DFT results

Compound	Symmetry	Case	lab value	Method	Calculated widest DOS gap near the Fermi level E$_F$ [eV]	Calculated HOMO-LUMO gap [eV]
HfZrTi2O8	Cm	-	-	DFT (LDA)	2.848	2.848
CuAu-ordered GaP$_{0.5}$As$_{0.5}$	-	neutral P antisite on the Ga site ($\mathrm{P_{Ga}}$), 32-atom supercell at +1% (001) epitaxial strain	undoped GaP0.5As0.5 (alloy, F-43m): band gap = 2.0 eV (300 K)	HSE06@PBE	0.527	0.527
Pb$_3$ZrTi$_2$O$_9$	Pm	neutral Zr antisite on the Pb site ($\mathrm{Zr_{Pb}}$) (4-fold site), periodic cell with 30 atoms	-	HSEsol	3.358	0.000
ordered Si$_{0.5}$Ge$_{0.5}$	Pm	neutral O in an interstitial position ($\mathrm{O_{i}}$), periodic cell with 32 atoms	Si0.5Ge0.5 (alloy, amorphous): optical gap = 1.43 eV (film, hydrogenated a-Si,Ge:H, about 50 at.% Ge, magnetron sputtered, Tauc plot)	DFT-PBE	0.335	0.335
ordered AlP$_{0.4}$As$_{0.6}$	R3m	-	-	PBE0	2.970	2.970
PbGe$_2$SeTe$_2$	P3m1	neutral Se antisite on the Te site ($\mathrm{Se_{Te}}$) (6-fold site), periodic cell with 24 atoms	-	DFT (r2SCAN)	0.794	0.794
Cs$_2$PdHgI$_6$	I4/mmm	neutral Hg-site vacancy ($\mathrm{V_{Hg}}$), periodic cell with 40 atoms	-	HSE06@PBE	0.516	0.516
SnSi$_5$C$_6$	P3m1	neutral C antisite on the Si site ($\mathrm{C_{Si}}$) (site 4 of 5), periodic cell with 48 atoms	-	HSE06@PBE	1.369	1.369